Computed values

According to optB88-vdW, monoclinic Sr4Mg2In6Al7Cd in C2 (near configuration) has an electronic density of states near the Fermi level (within about 0.4 eV) of 0.281 states/eV per atom.

According to r2SCAN, the (001) surface of NbO2 in P21/c (10.1 Å film) has an ionisation energy of 4.78 eV.

According to HSE06, a 2D form of monoclinic MnGeSe4 in P2/m (1-layer) has a work function Φ of 5.69 eV.

According to HSE06+D3(BJ), SnI2O6F2 in P21 has a theoretical largest spacing between adjacent energy levels near the Fermi level of 4.966 eV and a theoretical HOMO-LUMO gap of 4.966 eV. When it is measured, the band gap is 4.08 eV.

According to PET-OMAD-S (machine-learned potential), the (11-20) surface of Ta2CN in P-6m2 (6.0 Å film) has an E_surf of 2.91 J/m^2.

According to HISS, a 2D form of rhombohedral Bi2Se2Te in R3m (2L) (remark: doubtful) has an ionisation energy of 5.43 eV.

At the EAM (force field) level, orthorhombic MgNi2Pd2Ag4 in Immm shows a G_VRH of 35.24 GPa, a modulus of elasticity (Hill average) of 95.77 GPa, a highest Gamma-point phonon wavenumber of the calculated cell of 320.1 cm^-1, a MgPd4Ag4–MgNi4Ag4 mixing energy (I4/mmm endmembers as reference) of 2.714 meV atom⁻¹, a polycrystalline Poisson's ratio ν (Hill average) of 0.359 and a longitudinal wave velocity of the polycrystalline aggregate of 4.190 km/s.

At the PET-MAD-S 1.6 (machine-learned potential) level, La on the Ba site in tetragonal BaIrGa6 in P4/mmm (1-in-4 replacement) shows a substitution energy of -0.74 eV.

According to HSE06, monoclinic SrAsH in P21/m has a volume of 22.4 Å^3/atom.

At the HSE06+D3(BJ) level, trigonal ordered TaWS3.5Te0.5 in P3m1 shows an electronic density of states near the Fermi level (within about 0.4 eV) of 0.286 states/eV per atom.

According to r²SCAN+D3(BJ), a neutral V interstitial in VAl2Cl8 in C2/c (44-atom cell, from the pure elements) (remark: doubtful: the pseudopotential, basis or grid may have caused an error) has an E_f of 3.76 eV.

At the PET-MAD-S 1.6 (machine-learned potential) level, a neutral Ar interstitial in ZnNbF6 in P312 (24-atom cell, from the pure elements) shows an E_f of 2.79 eV.

According to PBEsol, a neutral As vacancy (next to 4 Ga) in trigonal ordered In0.25Ga0.75P0.5As0.5 in P3m1 (32-atom cell, chemical potentials of the pure elements) has an E_f of 3.00 eV.

According to PBEsol, tetragonal CoPt8 in I4/mmm (remark: without LO-TO splitting) has a highest optical phonon frequency at Γ of 186 cm^-1.

According to LDA, orthorhombic Ba2SrS3 in Immm has an orientationally averaged effective hole mass (harmonic average) of 0.520 m₀.

According to MS0, Cs3ScF6 in Fm-3m has a theoretical band gap of 7.15 eV.